Computed values

Within r2SCAN+D3(BJ), Bi3GaSe6 (R3m) (on the lattice of Bi3InSe6) (remark: without LO-TO splitting) is found to have a highest-frequency Γ mode without LO–TO splitting of 200 cm⁻¹.
wurtzite boron phosphide (#186) was studied in LDA, where its computed E_gap equals 0.79 eV. As measured, BP (F-43m) has a band gap of 2.0 eV (298 K).
Within PET-OMat-S (machine-learned potential), Gd2Si2O7 (C2/m) (at 10 GPa) is found to have a mean atomic volume of 12.8 Å^3/atom. Experiment gives Gd2Si2O7 (P-1) at ambient pressure a volume of 12.29 Å³/atom (diffraction).
Zn2GeSiAs4 (#121) was studied in PBEsol, where its C44 equals 51.65 GPa, its Poisson's ratio (Hill) equals 0.266, its longitudinal sound velocity vl (polycrystalline) equals 4.955 km s⁻¹, its speed of sound (shear waves, polycrystal) equals 2.798 km s⁻¹ and its Debye temperature derived from elastic moduli equals 331.6 K.
CaBeGe (#216) was studied in HSE06, where its effective mass of electrons equals 0.36 m0.
Within r2SCAN, ZnHfPtPd (F-43m) is found to have an electronic DOS in a window of about ±0.2 eV centered on the Fermi energy of 0.472 states/eV per atom, an average electron speed at the Fermi level of 6.207 10⁵ m/s, a Drude plasma energy ħω_p averaged over directions of 5.624 eV and a ρ0λ averaged over transport directions of 10.17 10⁻¹⁶ Ω m².
Within PBEsol, niobium nitride (NbN) (#109) (remark: doubtful) is found to have an average high-frequency dielectric constant of 24.35 and an isotropically averaged refractive index n(λ → ∞) of 4.935.
Within PBEsol0, ordered GeS0.5Se1.5 (#5) is found to have a computed Eg (direct) of 3.615 eV.
Within PBEsol, ordered ZnSe0.5Te0.5 (#26) is found to have a ρ of 5.591 g/cm3, an avg. NN distance rNN of 2.491 Å, an a-axis length of 4.137 Å, a b of 7.138 Å, a unit-cell edge length c of 6.787 Å and a Zn-site bond length averaged over the 4 nearest neighbours of 2.536 Å.
zinc-blende gallium nitride (-3% biaxial strain in the (110) plane, other dimensions held) was studied in Stillinger-Weber (force field), where its energy relative to the unstrained structure equals 32.66 meV atom⁻¹ and its average of the two in-plane principal stresses (tension taken as positive) equals -16.17 GPa.
Within PBEsol, Tl2SnHg2Te4 (#12) is found to have a formation energy per atom of -0.18 eV per atom.
Within HSE06, Ba3SrSi2S8 (C2) is found to have a computed E_gap of 4.14 eV.
Within r2SCAN, SrPtAl2 (#166) is found to have an a-axis length of 4.312 Å, a unit-cell edge length c of 17.16 Å, a ρ of 6.068 g/cm3 and an avg. NN distance rNN of 2.754 Å.
Within TPSSh, Li2ScBiTe4 (#10) is found to have a computed E_gap of 1.71 eV.
InGa2BP4 (#160) (-0.5% biaxial strain in the (0001) plane) was studied in GW (G₀W₀@HSE06), where its computed Eg (direct) equals 1.108 eV.
magnesium oxide (MgO) (+1.5% shear strain between [001] and [110]) was studied in r2SCAN, where its wavenumber of the lowest-lying optical phonon at the Brillouin zone centre (negative if imaginary) equals 398.1 cm⁻¹.
InGaPAs (#17) was studied in r2SCAN, where its formation energy per atom equals -0.40 eV per atom.
BaCa2La (P4/mmm) was studied in PET-OMAD-S (machine-learned potential), where its Voigt–Reuss–Hill shear modulus equals 13.90 GPa, its Young's modulus E in the Hill approximation equals 32.52 GPa, its C11 equals 27.42 GPa, its C12 equals 8.94 GPa, its C13 equals 11.94 GPa and its C33 equals 27.38 GPa.
Within HSE06, strontium oxide (SrO) (#221) is found to have a computed Eg (direct) of 4.302 eV. In the lab, SrO (phase not stated) shows a smallest direct gap of 5.79 eV (2 K, at X).
ordered Mg0.2Zn0.8Se (#160) was studied in PET-MAD-S 1.6 (machine-learned potential), where its C44 equals 22.25 GPa, its Poisson's ratio (Hill) equals 0.301, its longitudinal sound velocity vl (polycrystalline) equals 4.378 km s⁻¹, its speed of sound (shear waves, polycrystal) equals 2.338 km s⁻¹ and its Debye temperature derived from elastic moduli equals 271.8 K.
Within PBEsol, ordered Cd0.5Zn0.5Te (#160) (+2.25% shear strain between [1-100] and [0001]) is found to have a wavenumber of the lowest-lying optical phonon at the Brillouin zone centre (negative if imaginary) of 32.55 cm⁻¹.
TiAs (P63/mmc) (at 5 GPa) was studied in LDA, where its electronic DOS in a window of about ±0.2 eV centered on the Fermi energy equals 0.384 states/eV per atom.
Within PBEsol, InAl4BP6 (#156) is found to have a C13 of 49.62 GPa, a C33 of 186.5 GPa, a C44 of 39.34 GPa, a Poisson's ratio (Hill) of 0.292, a theoretical Vickers hardness (Hv, empirical model) of 6.348 GPa and a longitudinal sound velocity vl (polycrystalline) of 6.986 km s⁻¹.
RbAlSe2 (#140) was studied in optB88-vdW, where its effective mass of electrons equals 0.22 m0.